First-principles data

We ran PET-MAD-S 1.6 (machine-learned potential) on Ta2F [C2/m] and found that its volume is 16.0 Å³/atom.

When Na2PtH4 [I4/mmm] (+3% biaxial strain in the (100) plane) is calculated with PBEsol, the volume is 13.4 Å³/atom. Experiment gives unstrained Na2PtH4 (I4/mmm) a volume of 13.49 Å³/atom (diffraction).

We ran SevenNet-l3i5 (machine-learned potential) on MnFe2Pt4Ni5 [Pmm2, orthorhombic] ((100) plane strained biaxially by +1%) and found that its volume is 13.0 Å³/atom.

When BiNbO4 [Cmmm, orthorhombic] is calculated with MACE-MPA-0+D3(BJ) (machine-learned potential), the volume is 14.5 Å³/atom. As measured, BiNbO4 (P-1) has a volume of 13.55 Å³/atom (diffraction).

When Mg2Zn2S3Se [P1, triclinic] (Cm chemical order, 58% hetero-pairs) is calculated with PBEsol, the volume is 22.2 Å³/atom.

When tetragonal BaTiO3 [P4mm] is calculated with WC, the volume is 12.7 Å³/atom. As measured, it has a volume of 12.81 Å³/atom (298 K, diffraction).

We ran PBE+D4 on ordered Ga0.5Al0.5 [R-3m, rhombohedral] ((0001) plane strained biaxially by -2%) (remark: doubtful: the k-mesh, or the interpolation on it, may be too coarse) and found that its volume is 16.7 Å³/atom.

When MnRhSi [Pnma, orthorhombic] is calculated with MACE-MPA-0 (machine-learned potential), the volume is 13.8 Å³/atom.

When cubic KBH4 [F-43m] (+1% uniaxial strain along [110]) is calculated with r2SCAN, the volume is 12.1 Å³/atom. Measurements on unstrained KBH4 (P42/nmc) find a volume of 12.01 Å³/atom (diffraction).

When BiTe [P-3m1] (+0.8% biaxial strain in the (0001) plane) is calculated with GFN1-xTB (tight binding), the volume is 31.1 Å³/atom. Experiment gives unstrained BiTe (P-3m1) a volume of 33.94 Å³/atom (diffraction).

We ran PBEsol on SnGe2SiO8 [Cmmm, orthorhombic] (-1.5% [100] uniaxial strain) and found that its volume is 9.6 Å³/atom.

We ran r2SCAN+D3(BJ) on Al2PAs [R3m] and found that its volume is 21.5 Å³/atom.

We ran vdW-DF-cx on Bi2ScAlO6 [P4/mmm, tetragonal] and found that its volume is 11.9 Å³/atom.

We ran PBEsol on SrSi6N8 [Imm2, orthorhombic] (-1.5% [001] uniaxial strain) and found that its volume is 11.7 Å³/atom. In experiments on unstrained SrSi6N8 (Imm2), the volume is 11.64 Å³/atom (diffraction).

We ran PET-MAD-S 1.6 (machine-learned potential) on Ti5MoN6 [C2/m, monoclinic] (-3.6% [001] uniaxial strain) and found that its volume is 9.4 Å³/atom.

When Mg2ZrO4 [Imma, orthorhombic] (+3% [010] uniaxial strain) is calculated with rigid-ion Morse (force field), the volume is 12.1 Å³/atom.

When Ga2AlAs3 [I-4m2, tetragonal] is calculated with MACE-MPA-0 (machine-learned potential), the volume is 23.6 Å³/atom.

When AlGaS3 [C2/m, monoclinic] is calculated with PBEsol, the volume is 19.1 Å³/atom.

We ran PET-OMat-S (machine-learned potential) on VN [P6_3mc, hexagonal] and found that its volume is 10.9 Å³/atom. In the lab, VN (Fm-3m) shows a volume of 8.77 Å³/atom (diffraction).

When HfTa2TiO8 [Pm] (at 8 GPa) is calculated with MACE-MPA-0 (machine-learned potential), the volume is 11.5 Å³/atom.

When PbZrS3 [R3m, rhombohedral] is calculated with rev-vdW-DF2, the volume is 24.6 Å³/atom. In the lab, PbZrS3 (Pnma) shows a volume of 23.63 Å³/atom (diffraction).

When Pt8In2Se [P4/mmm, tetragonal] is calculated with PET-OMat-S (machine-learned potential), the volume is 17.0 Å³/atom.

We ran PBEsol on CrTiCN [Cm, monoclinic] ((001) plane strained biaxially by -1.5%) and found that its volume is 8.8 Å³/atom.

When ordered Cd0.5Mg0.5Se [P3m1, trigonal] is calculated with PBEsol, the volume is 27.2 Å³/atom.

We ran r2SCAN on Ge6SiC5 [Cm] and found that its volume is 13.3 Å³/atom.

When WCu [Pm-3m, cubic] is calculated with rev-vdW-DF2, the volume is 13.8 Å³/atom.

We ran PET-MAD-S 1.6+D3(BJ) (machine-learned potential) on ordered W0.5Mo0.5Se2 [P-6m2, hexagonal] and found that its volume is 20.8 Å³/atom.

When SnHfO3 [R-3, rhombohedral] ((0001) plane strained biaxially by -1.5%) is calculated with rev-vdW-DF2, the volume is 17.0 Å³/atom.

When TiTa2NbCo8 [R3m] (-1.6% uniaxial strain along [0001]) is calculated with MACE-MPA-0 (machine-learned potential), the volume is 12.6 Å³/atom.

We ran MACE-MPA-0+D3(BJ) (machine-learned potential) on WMoS2Se2 [Pm, monoclinic] ((001) plane strained biaxially by +3%) and found that its volume is 19.7 Å³/atom.

When CdHg3S3Se [Amm2, orthorhombic] is calculated with r2SCAN, the volume is 26.7 Å³/atom.

When RhCuAl4 [Cmmm] is calculated with r2SCAN, the volume is 16.4 Å³/atom.